Simulation summary

According to SevenNet-l3i5 (machine-learned potential), La₂MgO₄ in I4/mmm, #139 has a V/N of 13.8 A^3/atom.
According to DFT (PBEsol), In2Ga2P2SbAs in Cm has a V/N of 25.3 A^3/atom.
According to AM05, tungsten mononitride (WN) in P6₃/mmc, #194 has a V/N of 10.0 A^3/atom. Experimentally, WN (P-6m2) has a volume of 10.23 Å³/atom (diffraction).
At the revPBE level, Cd₂SeS in Pmn2₁, #31 shows a V/N of 28.3 A^3/atom.
At the DFT (PBE) level, CoFeP in Amm2, #38 shows a V/N of 10.9 A^3/atom.
According to DFT (PBE), Ga₂PBr in P4/mmm, #123 has a V/N of 21.5 A^3/atom.
At the r2SCAN+D3(BJ) level, rocksalt potassium iodide (pressure: 3 GPa) shows a V/N of 37.0 A^3/atom. In experiments on KI (Fm-3m) at ambient pressure, the volume is 43.78 Å³/atom (diffraction).
According to DFT (PBE), niobium subcarbide (Nb₂C) in P3̄m1, #164 (biaxial ε_∥ = +0.5%, (0001) plane) has a V/N of 14.4 A^3/atom.